| Crystal | Symmetry | Functional | Result | experimental value |
|---|---|---|---|---|
| tribarium silicate (Ba<sub>3</sub>SiO<sub>5</sub>) | I4/mcm, tetragonal | HSE | calculated minimum direct band gap 5.00 eV | - |
| As1 La3 Te3 | P2<sub>1</sub>/m, monoclinic | r²SCAN+rVV10 | calculated minimum direct band gap 0.20 eV | - |
| Ba2 Ge1 Se4 | P2<sub>1</sub>/m, monoclinic | HSE | calculated minimum direct band gap 2.41 eV; calculated electronic band gap E<sub>g</sub> with SOC included 2.34 eV | - |
| Pt3 Sb4 Zr3 | I-43d, cubic | HSE | calculated minimum direct band gap 1.39 eV; calculated electronic band gap E<sub>g</sub> with SOC included 1.03 eV | - |
| Bi1 Fe1 S5 Sr2 | Pnma, orthorhombic | HSE | calculated minimum direct band gap 2.13 eV; calculated electronic band gap E<sub>g</sub> with SOC included 2.04 eV | - |
| Ag3 B5 O9 | P2<sub>1</sub>2<sub>1</sub>2<sub>1</sub>, orthorhombic | HSE | calculated minimum direct band gap 3.28 eV; calculated electronic band gap E<sub>g</sub> with SOC included 3.21 eV | - |
| chromium tantalate (CrTaO<sub>4</sub>) | I4<sub>1</sub>md, tetragonal | HSE | calculated minimum direct band gap 3.78 eV | CrTaO4 (alloy, P42/mnm): band gap 2.82 eV (UV-vis diffuse reflectance) |
| defect chalcopyrite zinc aluminum telluride | - | HSE | calculated minimum direct band gap 2.52 eV; calculated electronic band gap E<sub>g</sub> with SOC included 2.23 eV | - |
| Cd1 Cs1 Lu1 Te3 | Cmcm, orthorhombic | HSE | calculated minimum direct band gap 2.27 eV | - |
| Cu1 Ga1 S4 Zn2 | I-4, tetragonal | HSE | calculated minimum direct band gap 2.52 eV; calculated electronic band gap E<sub>g</sub> with SOC included 2.51 eV | - |
| arcanite (potassium sulfate) | - | HSE | calculated minimum direct band gap 7.14 eV; calculated density 2.60 g/cm^3; energy above the convex hull of competing phases -187 meV/atom | density 2660 kg/m³ (323 to 373 K) |
| HfSnO4 | Cmmm | HSE | calculated minimum direct band gap 4.12 eV; calculated electronic band gap E<sub>g</sub> with SOC included 4.12 eV | - |